First-principles data

Ca2Pd2Te in #166 / DFT (r2SCAN) / K0 59 GPa
lithium manganese(III,IV) oxide (LiMn2O4) in #74 / r2SCAN+U / K0 132 GPa; vs experiment: LiMn2O4 (cubic spinel, Fd-3m): bulk modulus 119 GPa (powder, 300 K, high-pressure synchrotron XRD)
zincochromite (zinc chromite) / r2SCAN+U / K0 199 GPa; vs experiment: bulk modulus 183.1 GPa (spinel)
Heusler Co2GaMn in #225 / DFT (r2SCAN) / K0 192 GPa
Li2N6Ti3V in #12 / DFT-PBEsol / K0 221 GPa
Co2Mn3Si in #227 / DFT (r2SCAN) / K0 147 GPa
BCuSSe in #9 / DFT (r2SCAN) / K0 109 GPa
Ba4FeMnO12Ta2 in #131 / DFT (r2SCAN) / K0 161 GPa
Ba3K2Nb2O13Re2 in #139 / DFT (r2SCAN) / K0 159 GPa
Re3Si in #167 / DFT-PBEsol / K0 293 GPa
Mn11Nb4V3 in #164 / DFT (r2SCAN) / K0 109 GPa
GaHf6Pb in #225 / DFT (r2SCAN) / K0 113 GPa
Be3AlN3 in P63/mmc / DFT (r2SCAN) / K0 238 GPa
NiRhAs in P4/nmm / DFT (r2SCAN) / K0 208 GPa
Mo3O8 in #13 / r2SCAN+U / K0 31 GPa
B30Ba4Li4Sc in #83 / DFT (r2SCAN) / K0 150 GPa
As2Au2BaSr in #58 / r2SCAN+rVV10 / K0 63 GPa
Fe8Nb3Zn in #156 / DFT (r2SCAN) / K0 158 GPa
strontium acetylide (SrC2) in #3 / DFT-PBEsol / K0 64 GPa
Mn6IrAl in Amm2 / DFT (r2SCAN) / K0 110 GPa
BCu3O5 in #14 / r2SCAN+U / K0 79 GPa
BIrMn in #6 / DFT (r2SCAN) / K0 202 GPa
Li5Fe3Co2RuAs6 in Pmm2 / DFT (r2SCAN) / K0 49 GPa
Mg2S5V3 in #187 / DFT (r2SCAN) / K0 92 GPa